DFT results

Mo3WN8 (space group P-6m2)
functional: hybrid DFT (HSE06)
mean electron mass: 0.49 m_e

Au3Cu (space group P4/mmm)
functional: MACE-MPA-0 (machine-learned potential)
volume: 16.6 Å³/atom
experiment: Au3Cu (Pm-3m): volume 17.07 Å³/atom (diffraction)

ordered In0.5Al0.5P0.25As0.75 (space group R3m)
functional: DFT (r2SCAN)
lowest optical phonon at the zone centre (negative if imaginary): 39.37 cm⁻¹
mean lattice thermal conductivity at 300 K: 16.29 W/(m K)
lattice thermal conductivity across the c axis at 300 K: 19.64 W/(m K)
mean lattice thermal conductivity at 300 K with a single isotope of each element: 16.30 W/(m K)

ordered Ba0.5Sr1.5H3Br (space group Cm)
functional: evGW0@r²SCAN
theoretical band gap: 4.16 eV

ZrTiCo2Cu2In2 (space group P-4m2), +1.6% biaxial strain in the (110) plane
functional: HSE12s+SOC
volume: 15.9 Å³/atom

Ag4Al3 (space group Immm), -1% biaxial strain in the (001) plane
functional: HISS
theoretical band gap: 0.00 eV

ordered Zr0.5Ti0.5NbN (space group Pm)
functional: DFT (PBEsol)
bulk modulus: 224 GPa

LaMo2Ga2C (space group P4/mmm)
functional: DFT (r2SCAN)
energy of formation: -0.43 eV/atom